First-principles data

crystal & symmetry & case & theory & V/N [A^3/atom] & experiment \\
\hline
Ti$_{3}$VO$_{8}$ & Cmmm & +2.4% isotropic strain within the (001) plane & GGA-PBEsol & 10.5 & - \\
gallium(III) antimonide & - & uniaxial [110] strain of +3% & GGA-PBE & 30.5 & - \\
Pb2AsTaO6 & Amm2 & -2% uniaxial strain along [001] & PET-OMAD-S (machine-learned potential) & 14.3 & - \\
HfWO$_{5}$ & Cc & - & SevenNet-l3i5 (machine-learned potential) & 12.7 & - \\
In4Se3S & R3m & at 4 GPa & PBE+D3(BJ) & 25.8 & - \\
ErCo9Cd2 & R-3m & - & GGA-PBE & 13.7 & - \\
Zr$_{3}$SiO$_{4}$ & Imm2 & - & GGA-PBEsol & 12.4 & - \\
GeSi$_{11}$ & Cm & - & r²SCAN & 20.3 & - \\
Fe$_{3}$AlB & Pm$\bar{3}$m & - & PET-OMat-S (machine-learned potential) & 11.0 & - \\
GeSi$_{3}$ & Cmcm & uniaxial [001] strain of +1.5% & Tersoff (force field) & 20.8 & - \\
ScGaO$_{3}$ & P6$_{3}$/mmc & - & LDA & 10.7 & - \\
Ga4O4TeSe & Cmmm & - & GGA-PBEsol & 14.0 & - \\
Sc$_{4}$GeO$_{8}$ & C2/m & - & MACE-MPA-0 (machine-learned potential) & 12.3 & - \\
Ga$_{3}$AlSb$_{4}$ & R3m & uniaxial [0001] strain of -2% & r2SCAN+D3(BJ) & 28.2 & - \\
Fe$_{2}$Co$_{2}$PtNi & Amm2 & +1% isotropic strain within the (001) plane & MACE-MPA-0 (machine-learned potential) & 12.3 & - \\
RuNiGeSi & P21/m & +4.5% biaxial strain in the (010) plane & PET-OMat-S (machine-learned potential) & 14.3 & - \\
GST225 & Cm & -2% isotropic strain within the (001) plane & SevenNet-l3i5 (machine-learned potential) & 31.5 & - \\
ZrMoCN & P3m1 & - & GGA-PBE & 11.7 & - \\
Sn$_{3}$Ge$_{4}$Se$_{4}$Te$_{3}$ & R3m & +0.8% isotropic strain within the (0001) plane & SevenNet-0 (machine-learned potential) & 28.2 & - \\
Ni2InBi & Pmn21 & +4.5% biaxial strain in the (010) plane & revTPSS & 17.3 & - \\
VMo$_{4}$ & Fmmm & uniaxial [100] strain of -3% & GGA-PBE & 15.1 & - \\
θ-Ga$_{2}$Cu & - & - & GGA-PBEsol & 16.1 & volume 15.59 Å³/atom (diffraction) \\
NdGd2CaSi8 & P-4m2, No. 115 & - & PBE+U & 20.3 & - \\
Sr$_{2}$HfMnO$_{6}$ & I4/m & - & GGA-PBEsol & 12.2 & - \\
Hg$_{2}$PbP$_{2}$ & P$\bar{4}$m2 & at 3 GPa & PET-MAD-S 1.6 (machine-learned potential) & 22.7 & - \\
InGaN$_{2}$ & P3m1 & +1.5% isotropic strain within the (10$\bar{1}$0) plane & GFN1-xTB (tight binding) & 15.2 & - \\
NiWMo2 & Cmm2 & -1.6% uniaxial strain along [100] & GGA-PBE & 14.7 & - \\
HfAl$_{2}$ & Fd$\bar{3}$m & - & GGA-PBEsol & 17.0 & - \\
SnGe & I-4m2 & - & r²SCAN & 23.1 & - \\
Ta$_{3}$NbO$_{10}$ & Pm & +1.2% isotropic strain within the (001) plane & LDA & 17.0 & - \\
InScN2 & P3m1 & - & rev-vdW-DF2 & 15.2 & - \\
Mn$_{4}$SeTe$_{3}$ & P4mm & - & rev-vdW-DF2 & 24.9 & - \\